Simulation summary

According to AM05, hexagonal Ac3Ge [P63/mmc, no. 194] (remark: doubtful) has a density of states within about 0.2 eV of the Fermi energy of 1.101 states/eV per atom.

At the rev-vdW-DF2 level, trigonal Re2SSeTe2 [P3m1, no. 156] shows a density of states within about 0.2 eV of the Fermi energy of 0.748 states/eV per atom.

At the DFT-PBEsol level, tetragonal Sr2TiNbO6 [P4/mmm, no. 123] (using the Sr2ZrNbO6 cell parameters) (remark: doubtful: the k-mesh, or the interpolation on it, may be too coarse) shows a density of states within about 0.2 eV of the Fermi energy of 0.235 states/eV per atom.

At the rev-vdW-DF2 level, Ge2Sc2Te5 [R3m] (at 0.5 GPa) shows a density of states within about 0.2 eV of the Fermi energy of 0.210 states/eV per atom.

According to rev-vdW-DF2, trigonal ReTe2 [P-3m1, no. 164] has a density of states within about 0.2 eV of the Fermi energy of 0.668 states/eV per atom, an average Fermi velocity of 3.303 10⁵ m/s, a spin polarisation near the Fermi level of 60.19 %, a largest local spin magnetic moment μ_spin of 1.008 μB and a relative energy vs. the 2H polytype of 105.0 meV/atom.

At the r2SCAN+rVV10 level, monoclinic HfNb2TiC4 [C2/m, no. 12] (-1% (100) biaxial strain) shows a density of states within about 0.2 eV of the Fermi energy of 0.309 states/eV per atom.

According to DFT (LDA), cubic Li [Fm-3m, no. 225] has a density of states within about 0.2 eV of the Fermi energy of 0.507 states/eV per atom, an average Fermi velocity of 7.777 10⁵ m/s, an intraband plasma frequency ω_p (isotropic average) of 6.586 eV and a mean ρ_0 × λ over crystal directions of 9.407 10⁻¹⁶ Ω m². When Li (Im-3m) is measured, the plasma energy is 6.4 eV (by fitting optical data).

According to DFT-PBEsol, monoclinic Ta2SnS6 [C2/m, no. 12] has a density of states within about 0.2 eV of the Fermi energy of 0.232 states/eV per atom.

According to DFT-PBE, orthorhombic HfW2TiSi4 [Pmm2, no. 25] (at 10 GPa) has a density of states within about 0.2 eV of the Fermi energy of 0.387 states/eV per atom.

According to LAK, IrO2 [P42/mnm] (-0.75% biaxial strain in the (001) plane) has a density of states within about 0.2 eV of the Fermi energy of 0.468 states/eV per atom.

At the PBE+SOC level, hexagonal AuPd4In3 [P-6m2, no. 187] (using the AuAg4In3 cell parameters) (remark: doubtful) shows a density of states within about 0.2 eV of the Fermi energy of 0.691 states/eV per atom.

At the DFT-PBEsol level, Nb2Mo4IrPt [Pm] (+1.6% uniaxial strain along [010]) shows a density of states within about 0.2 eV of the Fermi energy of 1.137 states/eV per atom.

At the DFT-PBE level, orthorhombic Nb2MnSi6 [C222, no. 21] (+2% (001) biaxial strain) shows a density of states within about 0.2 eV of the Fermi energy of 0.250 states/eV per atom, a spin polarisation near the Fermi level of -43.56 %, a largest local spin magnetic moment μ_spin of 1.084 μB, an elastic strain energy of 11.10 meV/atom and an average in-plane normal stress (+ tensile, − compressive) of 6.367 GPa.

According to DFT-PBE, BaNi2As2 [C2/m] (+2% biaxial strain in the (001) plane, other dimensions held) has a density of states within about 0.2 eV of the Fermi energy of 0.756 states/eV per atom, an elastic strain energy of 7.067 meV/atom and an average in-plane normal stress (+ tensile, − compressive) of 2.767 GPa.

At the DFT-PBEsol level, NbPbS2 [P63/mmc] shows a density of states within about 0.2 eV of the Fermi energy of 0.320 states/eV per atom.

According to DFT-PBE, epsilon-NbN [P63/mmc, no. 194] (initial space group P63/mmc) has a density of states within about 0.2 eV of the Fermi energy of 0.598 states/eV per atom.

According to SCAN, tetragonal FeCoNi [I4mm, no. 107] has a density of states within about 0.2 eV of the Fermi energy of 0.813 states/eV per atom, an average Fermi velocity of 3.438 10⁵ m/s, a spin polarisation near the Fermi level of -65.01 % and a largest local spin magnetic moment μ_spin of 2.781 μB.

At the r2SCAN+rVV10 level, trigonal Cd3SeTe2 [P-3m1, no. 164] (remark: doubtful) shows a density of states within about 0.2 eV of the Fermi energy of 0.244 states/eV per atom.

According to DFT (LDA), BaPd2P2 [P4/mmm] (remark: doubtful) has a density of states within about 0.2 eV of the Fermi energy of 0.367 states/eV per atom.

According to DFT-PBE, hexagonal TaN [P63/mmc, no. 194] has a density of states within about 0.2 eV of the Fermi energy of 0.254 states/eV per atom.

At the DFT-PBE level, FePt2Ni [P4/mmm] (+2% uniaxial strain along [001]) shows a density of states within about 0.2 eV of the Fermi energy of 0.770 states/eV per atom, an average Fermi velocity of 3.718 10⁵ m/s, a spin polarisation near the Fermi level of -53.33 % and a largest local spin magnetic moment μ_spin of 3.126 μB.

At the vdW-DF-cx level, monoclinic PdPtCo2O4 [C2/m, no. 12] (+2% (010) biaxial strain) shows a density of states within about 0.2 eV of the Fermi energy of 0.226 states/eV per atom.

According to DFT-PBE, orthorhombic Ag5CdSn2 [Pmm2, no. 25] has a density of states within about 0.2 eV of the Fermi energy of 0.248 states/eV per atom.

At the DFT-PBE level, monoclinic Ag3Cu3Sn2 [Pm, no. 6] (+2% (100) biaxial strain) shows a density of states within about 0.2 eV of the Fermi energy of 0.286 states/eV per atom, an elastic strain energy of 3.245 meV/atom and an average in-plane normal stress (+ tensile, − compressive) of 1.593 GPa.